MoReS2Te2 (Imm2) by PBEsol → V/N 21 Å³/atom
Sr2NdRuO6 (Fm-3m) by PBEsol (remark: doubtful) → magnetization M 0.1 μB per atom
WMn2B4 (Immm), (010) plane strained biaxially by +3% by r2SCAN → magnetization M 0.7 μB per atom
Ba2PdSe (R-3m) by MACE-MPA-0 (machine-learned potential) → polycrystalline shear modulus in the Voigt-Reuss-Hill approximation 16.52 GPa, Young's modulus (Voigt–Reuss–Hill average) 42.32 GPa, elastic modulus C11 53.28 GPa, elastic modulus C12 19.41 GPa, elastic modulus C13 21.60 GPa, elastic modulus C33 57.96 GPa
Cr4MoN3 (P6_3/mmc) by PBEsol (remark: not the ground state; doubtful) → V/N 10 Å³/atom
Sb (Pm-3m) by PBEsol → V/N 29 Å³/atom; vs measured: volume = 31.55 Å³/atom (diffraction)
C14 Laves phase URe2, uniaxial [0001] strain of +2% by r2SCAN → average transverse strain -0.748 %
Hf2ZrSe4Te2 (Cm), under 6 GPa by LDA → calculated energy gap 0.0 eV
Pt3Ag5 (R-3m) by r2SCAN → a 5.650 Å, c 14.18 Å, density ρ 14.29 g/cm^3, average nearest-neighbor distance 2.825 Å, closest interatomic contact involving platinum 2.825 Å
InAl4As4Sb (R3m), (0001) plane strained biaxially by +1% by r2SCAN → electron effective mass 0.10 m₀
InTa3Bi5 (P6/mmm) by PET-OMat-S (machine-learned potential) (remark: without LO-TO splitting) → highest optical phonon frequency at Γ 177 1/cm
Y2ScZn6Al6 (Fmmm), uniaxial [001] strain of +1.2% by r2SCAN+rVV10 → V/N 18 Å³/atom
MgSnHfO4 (Imma) by HSE06 → calculated energy gap 2.4 eV
Ta4Ga3Al (Pmm2) by r2SCAN → bulk modulus K 180 GPa
C4H7BrINSe2 (Cc) by HSE06 → calculated energy gap 3.4 eV
V3GaO8 (Cm), ferromagnetic by SCAN → maximum site-projected spin moment 0.993 μB
TaTi (P4/nmm), under biaxial strain of +3% in the (100) plane, other dimensions fixed by BEEF-vdW → density of states within about 0.2 eV of the Fermi energy 2.031 states/eV per atom, average band velocity magnitude at E_F 2.987 10⁵ m/s, strain energy per atom 26.80 meV atom⁻¹, avg. in-plane stress (+ = tension) 7.845 GPa
K2TaAlO6 (Fm-3m), uniaxial [001] strain of -1.5% by r2SCAN+SOC → density of states within about 0.2 eV of the Fermi energy 0.584 states/eV per atom, strain energy per atom 2.267 meV atom⁻¹, σ (uniaxial, tension positive) -4.205 GPa
Cu3In2Bi (Amm2) by r2SCAN → maximum first-shell bond length around bismuth 3.071 Å
Co3PdTe8 (C2/m) by WC → calculated energy gap 0.0 eV
NbW4Mo5 (P4/mmm), uniaxial [001] strain of +1% by r2SCAN → strain energy per atom 2.193 meV atom⁻¹, σ (uniaxial, tension positive) 4.229 GPa
cytosine monohydrate (C4H7N3O2) by HSE06+D3 → a 5.973 Å, lattice constant b 8.342 Å, c 11.54 Å, density ρ 1.496 g/cm^3, average nearest-neighbor distance 1.147 Å, angle β between the conventional lattice vectors a and c 94.05 deg
MoCoSi (Pnma) by PBEsol → bulk modulus K 263 GPa
SrZnSi (P-6m2) by MACE-MPA-0 (machine-learned potential) → bulk modulus K 45 GPa
Pb5Se4Te (P3m1) by SevenNet-l3i5 (machine-learned potential) → V/N 39 Å³/atom
RbKNaSb (P63mc) by LDA → hole effective mass (harmonic mean over directions) 0.683 m₀
Ba2SnZr3O9 (P4/mmm) by MACE-MPA-0 (machine-learned potential) → polycrystalline shear modulus in the Voigt-Reuss-Hill approximation 55.42 GPa, Young's modulus (Voigt–Reuss–Hill average) 148.7 GPa, elastic modulus C11 285.5 GPa, elastic modulus C12 95.57 GPa, elastic modulus C13 87.84 GPa, elastic modulus C33 291.0 GPa
Ta2CoSi2 (P4/mbm) by PET-OMat-S (machine-learned potential) → bulk modulus K 205 GPa
Pb5GeO8 (P-1) by r2SCAN+rVV10 → V/N 16 Å³/atom
double perovskite Ba2ZnMoO6 by HSE06 → calculated E_g^dir 3.793 eV
K4Ta3NbO12 (Im-3m), (111) plane strained biaxially by -2% by r2SCAN → strain energy per atom 12.76 meV atom⁻¹, avg. in-plane stress (+ = tension) -7.875 GPa
TiSiGe (Amm2), (010) plane strained biaxially by +1.5% by HISS → calculated energy gap 0.0 eV